DFT results

- Hg₂SSe (Pmn2₁, No. 31): Stillinger-Weber (force field) volume 26.6 Å^3/atom
- AlNbO4 (P2/c), +1% biaxial strain in the (100) plane: SCAN0 calculated E_gap 5.75 eV
- W2Se3Te (P-6m2): DFT (PBEsol) calculated E_gap 0.52 eV
- Sr₃CaAu₄P₄ (C2/m, No. 12): r2SCAN meta-GGA volume 22.6 Å^3/atom
- Pb₂CGe (P3m1, No. 156): PET-MAD-S 1.6 (machine-learned potential) Hill-averaged shear modulus GH 23.40 GPa, polycrystalline Young's modulus (Hill) 61.48 GPa, C11 84.51 GPa, C12 37.32 GPa, C13 37.61 GPa, C33 103.3 GPa
- ZnAlBS₄ (I4̄, No. 82): HSE06 hybrid DFT calculated direct gap Eg,dir 4.172 eV
- Ti₃WNi₂ (P4/mmm, No. 123): HSE06 hybrid DFT calculated E_gap 0.00 eV
- RbIrS2 (R3m): TASK calculated direct gap Eg,dir 2.047 eV
- dicalcium stannate (Ca₂SnO₄) (Pbam, No. 55), +3% (001) biaxial strain: DFT (PBEsol) (remark: without LO-TO splitting) highest Γ-point phonon frequency 570 cm⁻¹
- boron monophosphide (BP) (P6̄m2, No. 187), uniaxially strained by -1% along [11̄00]: rVV10 (remark: without LO-TO splitting) highest Γ-point phonon frequency 974 cm⁻¹; vs experiment: unstrained BP (zinc blende, F-43m): highest zone-centre phonon = 794 cm⁻¹ (300 K, Raman scattering)
- Ti₂Ni (I4/mmm, No. 139): DFT (PBEsol) density of electronic states g(E) within roughly 0.2 eV on either side of the Fermi level 0.757 states/eV per atom, average band velocity magnitude at EF 3.376 10⁵ m/s
- CsRb₃TeHI (Imm2, No. 44), shear strain of +3% between the [100] and [010] directions: r2SCAN meta-GGA calculated direct gap Eg,dir 2.538 eV